Computed values

Compound & Symmetry & System & Functional & Electron affinity [eV] & observed \\
\hline
(11-20) CdZnTe2 surface & P3m1 & film thickness 6.6 Å & DFT (PBEsol) & 3.6 & - \\
(100) SnSi2 surface & C2/m & 12.3 Å thick hydrogen-passivated film & HSE06 hybrid DFT & 3.6 & - \\
(11-20) MgZnSe2 surface & P3m1 & film thickness 6.1 Å & DFT-LDA & 3.8 & - \\
AlH3 & Pnnm & (100) surface, 8.1 Å film & r2SCAN meta-GGA & 2.7 & - \\
epsilon-InSe & P-6m2 & sheet, 1 layer & PBEsol+D3(BJ) & 4.2 & InSe (layered, R3m): electron affinity 4.45 eV (few layers) \\
(110) InN surface & F-43m & film thickness 10.6 Å & revTPSS & 4.7 & InN (P63mc): electron affinity 5.8 eV (approximate) \\
(110) cubic Li3Sb surface & - & film thickness 18.5 Å & DFT (PBEsol) & 3.1 & Li3Sb (hexagonal, P63/mmc): electron affinity 2.9 eV (n-type photocathode) \\
MgS & - & (001)-cut slab, thickness of about 10 Å, with substitution of the outermost Mg by Zn & HSE06@PBE & 5.1 & - \\
GeSi4C & P3m1 & (11-20) surface, 3.6 Å film & DFT (PBE) & 4.3 & - \\
ZnPS3 & C2/m & 2D sheet, 3-layer stack & r²SCAN+D3(BJ) & 3.6 & - \\
NaSi2 & P4132 & (001) surface, 6.4 Å film & DFT (PBE) & 3.9 & - \\
(11-20) CdZnSeTe surface & P3m1 & film thickness 6.4 Å & DFT (PBEsol) & 3.8 & - \\
(11-20) GaAl3N4 surface & P3m1 & film thickness 7.9 Å & HSE06@PBE & 3.0 & - \\
SrS & - & (001)-cut slab, ~9 Å thick & r2SCAN meta-GGA & 1.8 & - \\
ferroelectric LiNbO3 & R3c & (11-20) surface, 7.7 Å film & vdW-DF-cx & 4.3 & LiNbO3 (R3c): electron affinity 1.5 eV \\
Sb4S3Se3 & Pm & 2D sheet, 2-layer stack & DFT-LDA & 4.3 & - \\